First-principles data

TaZr2CN2 (space group Imm2) by DFT-PBEsol -> cell volume per atom 12 Å3/atom
ZrZnGa (space group C2/m), at the lattice parameters of ZrAuGa by AM05 -> density of states within about 0.2 eV of the Fermi energy 0.379 states/eV per atom
niobium(IV) selenide (NbSe2) (space group C2/m) by HSE06+D3(BJ) -> cell volume per atom 20 Å3/atom [experimental value: NbSe2 (P-6m2): volume 22.24 Å³/atom (diffraction)]
B4P2NSb (space group P-4m2) by PET-OMat-S (machine-learned potential) (remark: without LO-TO splitting) -> maximum zone-center phonon frequency (no LO-TO splitting) 822 cm-1
Mg3Zn3S2Te3Se (space group Cm), uniaxially strained by -1% along [010] by DFT (r2SCAN) -> lattice parameter a 18.35 Å, length of lattice vector b 4.166 Å, lattice constant c 8.481 Å, mass density 4.186 g/cm^3, average nearest-neighbor distance 2.499 Å, shortest Mg nearest-neighbour distance 2.488 Å
MgCd4Te5 (space group R3m), +1.5% uniaxial strain along [1-100] by hybrid DFT (HSE06) -> lattice parameter a 4.674 Å, lattice constant c 56.42 Å, mass density 5.245 g/cm^3, average nearest-neighbor distance 2.831 Å, shortest Te nearest-neighbour distance 2.801 Å, maximum distance from Te to its first-shell neighbors 2.851 Å
Mg6TeS5 (space group Cm) by PET-OMAD-S+D3(BJ) (machine-learned potential) -> ω_max(Γ) of the simulation cell 405.0 cm-1
Ba2CoAuN (space group P4/mmm), P = 3 GPa by PBEsol+DMFT -> largest paramagnetic-state d-shell local moment at long times 0.792 Bohr magnetons, maximum instantaneous local moment of a d shell 1.667 Bohr magnetons, ratio of the quasiparticle effective mass to the band mass 2.047